* HgZn3S4 [Amm2, no. 38], Imm2 configuration: Stillinger-Weber (force field) energy relative to the P-43m order 5.031 meV/atom
* Cr4Mo3 [C2/m, no. 12], +2.25% equibiaxial strain in (001), other strain components zero: DFT-r2SCAN mean distance to the nearest neighbour 2.586 Å, shortest distance from Mo to its first shell of neighbours 2.610 Å, longest distance from Mo to its first shell of neighbours 3.067 Å
* K2MnCl4Br2 [I4/mmm, no. 139]: PBEsol+DMFT largest lasting moment of a d shell in the paramagnet 3.258 μB, largest instantaneous moment of a d shell 3.471 μB
* wurtzite indium antimonide [P63mc, no. 186]: DFT-HSE06 formation energy -0.22 eV/atom [experimental value: InSb (zincblende, F-43m): formation enthalpy = -30.5 kJ/mol (300 K)]
* HfCo4Ge6 [I-42m, no. 121]: DFT-r2SCAN lattice constant a 6.138 Å, lattice constant c 8.524 Å, density 8.791 g/cm³, mean distance to the nearest neighbour 2.339 Å, shortest distance from Hf to its first shell of neighbours 2.781 Å, longest distance from Hf to its first shell of neighbours 3.447 Å
* SbSe2 [C2/m, no. 12], (001)-plane biaxial strain: -2%: HSE06+D3 strain normal to the (001) plane 3.020 %
* PbCdSn2Se4 [P2/m, no. 10]: DFT-HSE06 volume 26.7 Å³/atom
* ZrNb2Si2C5 [P3m1, no. 156]: MS2 computed band gap 0.00 eV
* cubic barium disilicide: HSE03 computed smallest direct gap 0.253 eV [experimental value: BaSi2 (Pnma): smallest direct gap = 1.39 eV (film, 500 nm, 295 K, direct absorption edge from photocurrent spectrum)]
* Ca2BiTaO6 [Fm-3m, no. 225]: DFT-r2SCAN electron effective mass 0.62 m_e
* Ru2Ir9Co [P4/mmm, no. 123]: DFT-PBEsol lattice constant a 3.795 Å, lattice constant c 11.38 Å, density 20.18 g/cm³, mean distance to the nearest neighbour 2.670 Å, shortest distance from Co to its first shell of neighbours 2.666 Å, longest distance from Co to its first shell of neighbours 2.683 Å
* Ru3Mo3Ni2 [P4mm, no. 99]: DFT-PBEsol bulk modulus 279 GPa